DFT results

compound & space group & expt. & method & volume [Å³/atom] \\
\hline
Ti$_{3}$Mo$_{3}$IrCu & R3 & - & HSE06 & 15.0 \\
t-HfO$_{2}$ & - & HfO2 (P21/c): volume = 11.53 Å³/atom (diffraction) & PBEsol & 11.0 \\
CaSnTe$_{2}$ & R$\bar{3}$m & - & PBEsol & 31.6 \\
Na2LaScTe4 & P2/m & - & r²SCAN & 32.1 \\